Simulation summary

| compound | symmetry | case | method | average volume per atom [Å^3/atom] | experiment |
|---|---|---|---|---|---|
| GaAlN2 | C2/m | - | PBEsol | 11.7 | - |
| PdSe | P63mc | - | vdW-DF2 | 26.0 | PdSe (P42/mbc): volume = 19.50 Å³/atom (153 K, diffraction) |
| Hg3Se4Te2Zn3 | P3m1 | uniaxially strained by -4.5% along [0001] | r2SCAN | 27.5 | - |
| O3Pb4S | P-43m | - | MACE-MPA-0 (machine-learned potential) | 25.5 | - |